We ran GAM on AgPN2 [I-42d, tetragonal] (remark: without LO-TO splitting) and found that its top zone-centre optical mode is 1098 cm^-1.
When rhombohedral LaAlO3 [R-3c, rhombohedral] (-1.2% uniaxial strain along [1-100]) is calculated with PET-OMat-S (machine-learned potential), the volume is 11.1 A^3/atom. Experiment gives unstrained LaAlO3 (R-3c) a volume of 10.85 Å³/atom (diffraction).
When NaCa2PO [P4/mmm, tetragonal] is calculated with HSE06, the calculated Eg is 1.82 eV.
We ran PBEsol on K2TeBr4I2 [I4/m, tetragonal] and found that its formation energy is -1.10 eV per atom.
We ran PBEsol on MgPt2Ni [Cmmm, orthorhombic] (+4.5% shear strain between [010] and [100]) and found that its minimum optical phonon frequency ω_min at the Γ point (imaginary modes negative) is 66.21 cm^-1.
We ran r2SCAN on AgLuZn [P-62m, hexagonal] (remark: without LO-TO splitting) and found that its top zone-centre optical mode is 178 cm^-1.
When Cd4SSeTe2 [Pmm2, orthorhombic] is calculated with r2SCAN (remark: doubtful: it includes the strain energy of another functional's geometry), the formation energy is -0.50 eV per atom.
We ran AM05 on Pb4Cd2Se3STe2 [Cm, monoclinic] (remark: doubtful: it includes the strain energy of another functional's geometry) and found that its formation energy is -0.43 eV per atom.
We ran PET-OMat-S (machine-learned potential) on BaCd4La [F-43m, cubic] and found that its Voigt–Reuss–Hill shear modulus is 12.33 GPa, its isotropic Young's modulus in the Voigt–Reuss–Hill (VRH) scheme is 33.16 GPa, its second-order elastic constant C11 is 55.09 GPa, its second-order elastic constant C12 is 25.61 GPa, its second-order elastic constant C44 is 10.95 GPa and its Poisson's ratio (Voigt–Reuss–Hill average) is 0.344.
We ran vdW-DF-cx on NOBrF4 [I4cm, tetragonal] (at 3 GPa) and found that its minimum optical phonon frequency ω_min at the Γ point (imaginary modes negative) is 66.12 cm^-1.
When WSSe [P-3m1] is calculated with r2SCAN+rVV10, the volume is 19.3 A^3/atom.
We ran PBEsol on Ca2CuO3 [Immm, orthorhombic] (-2% uniaxial strain along [100]) and found that its calculated Eg is 0.00 eV. When unstrained Ca2CuO3 (Immm) is measured, the band gap is 1.7 eV (electron spectroscopy).